DFT-r2SCAN run on NbCu2 (Immm) finished: wavenumber of the lowest-lying optical phonon at the Brillouin zone centre (negative if imaginary) = 123.2 cm^-1
r2SCAN+D3(BJ) run on BiF3 (#63) (remark: without LO-TO splitting) finished: highest Γ-point phonon frequency = 431 cm^-1
PET-MAD-S 1.6 (machine-learned potential) run on Ga2SbTe3Se (#8) finished: formation enthalpy = -0.28 eV atom⁻¹
DFT-HSE06 run on Zn6Se5O (Pm), on the lattice of Zn6S5O finished: calculated E_gap = 1.24 eV
DFT-r2SCAN run on Mg7S2Se3Te2 (#160), +2% biaxial strain in the (0001) plane, other dimensions held finished: calculated E_gap = 2.03 eV
r2SCAN+D3(BJ)-ATM run on SrInGaSnO6 (#146) finished: wavenumber of the lowest-lying optical phonon at the Brillouin zone centre (negative if imaginary) = 127.9 cm^-1, average ε∞ = 4.083, n∞ (orientational average) = 2.021, birefringence Δn (ne − no) = -0.030
DFT-r2SCAN run on HfMo3N4 (#221) finished: N(E) within ~0.2 eV of EF = 0.738 states/eV per atom
DFT (LDA) run on NbSi2 (#63), +2.4% biaxial strain in the (001) plane, other dimensions held finished: N(E) within ~0.2 eV of EF = 0.447 states/eV per atom
r2SCAN+SOC run on Ir2SnPb3 (#224), +1.5% shear strain between [001] and [110] finished: energy relative to the unstrained structure = 0.382 meV atom⁻¹, shear component of the stress tensor = 0.348 GPa
PBEsol+D3 run on Ga2Al3N5 (#44), at 15 GPa finished: calculated E_gap = 3.18 eV; vs observed: Al0.6Ga0.4N (alloy, wurtzite, P63mc): band gap = 4.72 eV (film, 295 K, optical transmission)
DFT-PBEsol run on Ta8Co3C (#89) finished: mean atomic volume = 14.5 Å3/atom
DFT-HSE06 run on MoNiAu2 (#99) finished: calculated E_gap = 0.00 eV
DFT-r2SCAN run on D022 VPt3 (#139), -0.75% uniaxial strain along [110] finished: N(E) within ~0.2 eV of EF = 0.748 states/eV per atom, mean magnitude of the group velocity on the Fermi surface = 4.068 10⁵ m/s, degree of spin polarisation around EF = 41.21 %, largest local magnetic moment (spin contribution) = 1.303 μ_B, energy relative to the unstrained structure = 0.946 meV atom⁻¹, uniaxial tensile stress (negative in compression) = -2.865 GPa; vs observed: unstrained VPt3 (phase not stated): ordered moment = 1 μB (for V, 1.7 K, atomically ordered)
r2SCAN+SOC run on ZnInAlSeTe3 (#1) finished: directionally averaged hole effective mass (harmonic mean) = 0.263 m₀
DFT-r2SCAN run on CoPdNi4 (#10) finished: crystallographic density Dx = 9.688 g cm⁻³, mean distance to the closest neighbouring atom = 2.480 Å, average distance between Co and its 12 nearest neighbours = 2.551 Å, average distance between Pd and its 12 nearest neighbours = 2.551 Å
PET-OMAD-S (machine-learned potential) run on AgCuAl2Se4 (#121) finished: formation enthalpy = -0.56 eV atom⁻¹